First-principles data

Within PBEsol+D3(BJ), t-Te (+1% (0001) biaxial strain) is found to have a volume of 31.5 Å³/atom. When unstrained Te (P3121) is measured, the volume is 33.94 Å³/atom (diffraction).